First-principles data

Within DFT-PBEsol, Al4V (space group Im-3m) is found to have an E_f of 0.18 eV/atom.

AcCd2BiO6 (space group R3) (-3.6% biaxial strain in the (0001) plane, other dimensions held) was studied in MGGAC, where its theoretical direct gap E_g,dir equals 2.017 eV.

SnCuAgY (space group F-43m) was studied in DFT (r2SCAN), where its density of states within about 0.2 eV of the Fermi energy equals 0.302 states/eV per atom.

Experimentally, unstrained Ta2O5 (Amm2) has a band gap of 4.0 eV (powder, diffuse reflectance). Within GW (G0W0@HSE06), B-Ta2O5 (space group C2/c) ((100)-plane biaxial strain: -2%) is found to have a theoretical direct gap E_g,dir of 5.203 eV.

Within PET-MAD-S 1.6 (machine-learned potential), SnGe2STe2 (space group Imm2) is found to have an E_f of -0.12 eV/atom.

Within rev-vdW-DF2, Ce2GeCl2 (space group P-3m1) (at 4 GPa) is found to have a theoretical band gap E_g of 0.00 eV.

Within DFT (r2SCAN), LiCdInSe3 (space group Cm) is found to have a cell volume per atom of 27.1 Å³/atom.

Within DFT (LDA), Mo3Re5 (space group P4/mmm) is found to have an E_f of 0.16 eV/atom.

orthorhombic perovskite InLaO3 (+2.4% biaxial strain in (001), no Poisson relaxation) was studied in DFT-PBEsol, where its average electron effective mass equals 0.46 m_0.

Within DFT-PBEsol, Ni5AuPt4 (space group P4/mmm) (FM state) is found to have a cell volume per atom of 13.0 Å³/atom.

Within DFT (r2SCAN), Sn5AuIr4 (space group P4/mmm) (remark: doubtful: it includes the strain energy of another functional's geometry) is found to have an E_f of 0.13 eV/atom.

Within DFT-PBEsol, SnAg3 (space group P6_3/mmc) is found to have a reflectance R at λ = 589 nm of 73.94 %, a RI at 589 nm of 2.087, a k at 589 nm of 4.743 and a k at 193 nm of 1.606.